CaF2 [Fm-3m], -2.4% biaxial strain in the (001) plane
functional: PET-OMat-S+D3(BJ) (machine-learned potential)
strain energy E$_{s}$: 9.135 meV per atom
average in-plane stress (tensile positive): -4.596 GPa

Re$_{2}$FeCu [Pmm2], under uniaxial strain of -3.6% in the [001] direction, other dimensions fixed
functional: vdW-DF-cx
net magnetization: 0.32 μB/atom

La2AgZnSb4 [P-4m2], -3% biaxial strain in the (001) plane, other dimensions held
functional: DFT (r2SCAN)
average distance from each atom to its closest neighbor: 2.972 angstrom
minimum distance from La to its nearest neighbors: 3.247 angstrom
maximum distance from La to its first-shell neighbors: 3.627 angstrom

Ge3SnO8 [C2/m]
functional: DFT (r2SCAN)
mean atomic volume: 10.0 A^3/atom

lead zirconate titanate 50/50 (Pb$_{2}$ZrTiO$_{6}$) [R3m]
functional: DFT (r2SCAN)
mass per unit volume: 7.975 g/cm3
average distance from each atom to its closest neighbor: 2.053 angstrom
cell parameter a: 5.735 angstrom
cell length c: 14.24 angstrom
smallest separation between any lead atom and another atom: 2.441 angstrom

BeZnO2 [P3m1], -0.5% uniaxial strain along [1-100]
functional: DFT (PBE)
cell parameter a: 2.962 angstrom
cell length c: 5.017 angstrom
mass per unit volume: 4.619 g/cm3
average distance from each atom to its closest neighbor: 1.729 angstrom
minimum distance from Zn to its nearest neighbors: 1.945 angstrom
maximum distance from Zn to its first-shell neighbors: 1.970 angstrom

Li$_{2}$PbNb$_{2}$O$_{7}$ [I4/mmm]
functional: DFT (PBE)
minimum optical phonon frequency ω$_{min}$ at the Γ point (imaginary modes negative): -144.9 cm⁻¹

TiSnS$_{4}$ [P3m1]
functional: r2SCAN+D3(BJ)
mean atomic volume: 21.3 A^3/atom

potassium aluminium molybdate (KAlMo$_{2}$O$_{8}$) [P$\bar{3}$m1]
functional: DFT (LDA)
remark: doubtful
effective mass of electrons: 3.51 mₑ

1T-hafnium(IV) sulfide, biaxially strained by +3% in the (0001) plane, cell otherwise fixed
functional: MACE-MPA-0+D3(BJ) (machine-learned potential)
minimum optical phonon frequency ω$_{min}$ at the Γ point (imaginary modes negative): 152.7 cm⁻¹

Be2PI [P3m1], on the lattice of Be2AsI
functional: PBE+D3(BJ)
Voigt–Reuss–Hill shear modulus: 22.41 GPa
Young's modulus E in the Hill approximation: 53.07 GPa
c$_{11}$: 116.5 GPa
c$_{12}$: 26.55 GPa
c$_{13}$: 0.60 GPa

cubic rhenium(VI) oxide
functional: DFT (PBE)
remark: doubtful
mean atomic volume: 13.7 A^3/atom
measured: volume = 13.02 Å³/atom (diffraction)

alpha-quartz silicon(IV) oxide [P3$_{2}$21], +2% uniaxial deformation along [1$\bar{1}$00]
functional: CHGNet 0.3.0+D3(BJ) (machine-learned potential)
mean atomic volume: 12.9 A^3/atom
measured: unstrained SiO2 (P3221): volume = 12.55 Å³/atom (diffraction)

cubic sodium wolframate, -4.5% uniaxial deformation along [111]
functional: DFT (PBEsol)
remark: doubtful
reciprocal of the direction-averaged inverse hole effective mass: 4.110 mₑ

Pt$_{2}$NiCuAl$_{5}$ [P3m1], +1.5% uniaxial deformation along [0001]
functional: DFT (PBEsol)
cell parameter a: 4.022 angstrom
cell length c: 10.41 angstrom
mass per unit volume: 7.374 g/cm3
average distance from each atom to its closest neighbor: 2.468 angstrom
minimum distance from Ni to its nearest neighbors: 2.397 angstrom
maximum distance from Ni to its first-shell neighbors: 2.979 angstrom

pyrite-type palladium disulfide
functional: rVV10
mean atomic volume: 18.1 A^3/atom
measured: PdS2 (Pbca): volume = 18.99 Å³/atom (diffraction)

Mo3CrN4 [P-3m1]
functional: DFT (PBE)
remark: doubtful: it includes the strain energy of another functional's geometry
E$_{f}$: -0.44 eV atom⁻¹

TiSi2N4 [Pm], at 10 GPa
functional: DFT (PBEsol)
cell parameter a: 7.595 angstrom
lattice parameter b: 2.956 angstrom
cell length c: 8.029 angstrom
mass per unit volume: 3.540 g/cm3
average distance from each atom to its closest neighbor: 1.741 angstrom
mean distance d$_{avg}$ of the 4 nearest atoms from the Ti site: 1.869 angstrom

ordered Bi$_{2}$S$_{1.5}$Se$_{1.5}$, 2D slab
functional: HSE06@PBE
computed smallest direct gap: 1.969 eV

HfSnTi$_{2}$O$_{8}$ [P2]
functional: DFT (LDA)
computed band gap: 3.07 eV

B2 potassium bromide, P = 4 GPa
functional: DFT (PBEsol)
cell parameter a: 3.741 angstrom
mass per unit volume: 3.774 g/cm3
average distance from each atom to its closest neighbor: 3.240 angstrom
minimum distance from K to its nearest neighbors: 3.240 angstrom
maximum distance from K to its first-shell neighbors: 3.240 angstrom
relative volume change: -13.90 %
measured: KBr (rocksalt, Fm-3m) at ambient pressure: density = 2.75 g/cm³

MgCdZn$_{2}$Te$_{4}$ [Cm], biaxially strained by +2.25% in the (001) plane, cell otherwise fixed
functional: DFT (r2SCAN)
computed band gap: 1.45 eV

ZrTiSe$_{2}$S$_{2}$ [P3m1], (0001) in-plane biaxial strain of -0.5%
functional: PBE+D3(BJ)
lattice strain perpendicular to the (0001) planes: 0.229 %

MoWAl2N4 [P3m1], +1.5% uniaxial strain along [0001]
functional: DFT (PBEsol)
DOS near E$_{F}$ (about ±0.4 eV): 0.574 states/eV per atom
strain energy E$_{s}$: 3.445 meV per atom
stress along the uniaxial loading direction (positive for tension): 6.976 GPa

gallium(III) phosphate (GaPO$_{4}$) [I$\bar{4}$]
functional: DFT (PBEsol)
remark: without LO-TO splitting
top zone-centre optical mode: 1034 cm⁻¹

Ba2ZrTiO6 [Amm2], +1% biaxial strain in the (100) plane
functional: RPBE
computed band gap: 2.90 eV
measured: unstrained Ba2ZrTiO6 (alloy, Pm-3m): band gap = 3.3 eV (diffuse reflectance)

ZnGePSb [Pmm2]
functional: PET-MAD-S 1.6 (machine-learned potential)
remark: without LO-TO splitting
top zone-centre optical mode: 336 cm⁻¹

Ga2CS [P3m1]
functional: rSCAN
effective mass of electrons: 0.39 mₑ

PtAgCuAl [Pmmm], P = 6 GPa
functional: DFT (PBEsol)
cell parameter a: 3.541 angstrom
lattice parameter b: 3.836 angstrom
cell length c: 4.042 angstrom
mass per unit volume: 11.90 g/cm3
average distance from each atom to its closest neighbor: 2.610 angstrom
minimum distance from Cu to its nearest neighbors: 2.610 angstrom

GdPt2 [Fd-3m]
functional: DFT (PBEsol)
DOS near E$_{F}$ (about ±0.2 eV): 0.499 states/eV per atom
maximum atom-resolved spin moment: 6.762 Bohr magnetons

ordered Ge$_{0.125}$Si$_{0.875}$C [R3m], biaxially strained by +1.6% in the (0001) plane, cell otherwise fixed
functional: DFT (r2SCAN)
computed band gap: 1.81 eV

ordered AlSb$_{0.25}$As$_{0.75}$ [P3m1]
functional: RPBE+D3
E$_{f}$: -0.37 eV atom⁻¹